Simulation summary

- gallium arsenide, titanium replacing gallium, sublattice concentration 1/16: HSE calculated gap between the highest occupied and lowest unoccupied levels 0.732 eV, net spin magnetic moment per cell 1 Bohr magnetons, highest spin magnetic moment among all atomic sites 0.862 Bohr magnetons
- Sc₂FeSi₂ in C2/m, lead replacing silicon (3-fold site), sublattice concentration 1/12: r²SCAN+SOC D(E) averaged from about 0.4 eV below to about 0.4 eV above EF 0.618 states/eV per atom
- SrRh₂Sn₂ in I4/mmm, (100) slab, t_film = 4.4 Å: GGA-PBEsol (remark: doubtful) D(E) averaged from about 0.2 eV below to about 0.2 eV above EF 0.798 states/eV per atom
- bismuth cobaltite in Pnma, (100) slab, t_film = 10.9 Å: GGA-PBEsol specific surface energy 0.91 J/m²
- Mg4Zn4TeSe7 in Pm: PET-OMat-S+D3(BJ) (machine-learned potential) formation energy from the elements -0.89 eV atom⁻¹
- rutile-type tungsten dioxide, (101) slab, t_film = 4.7 Å: OFR2 calculated E_gap 0.00 eV
- beta-lithium aluminum hydride: HSEsol calculated lowest direct band-gap energy E_dir 4.849 eV
- AuAg₁₂Sn₃ in Amm2, gallium replacing tin (site 1 of 2), sublattice concentration 1/6: r²SCAN+SOC (remark: doubtful: it includes the strain energy of another functional's geometry) ΔE_sub -0.01 eV
- AuCu3-type YbSn₃, (111) slab, t_film = 5.3 Å: r²SCAN+D3(BJ) (remark: doubtful) D(E) averaged from about 0.2 eV below to about 0.2 eV above EF 0.530 states/eV per atom
- Si3C2Ge in Pmn21, neutral C interstitial, 24-atom cell, from the pure elements: r²SCAN-L (remark: doubtful: it includes the strain energy of another functional's geometry) energy of formation 1.75 eV
- BaNi₂P₂O₈ in R3̄: r²SCAN highest spin magnetic moment among all atomic sites 1.694 Bohr magnetons [measured: ordered moment 2 μB (for Ni, 4.2 K, neutron diffraction)]
- Ba₃NiO₄ in R3̄c, lutetium replacing barium, sublattice concentration 1/12: N12 net spin magnetic moment per cell 7 Bohr magnetons, highest spin magnetic moment among all atomic sites 1.183 Bohr magnetons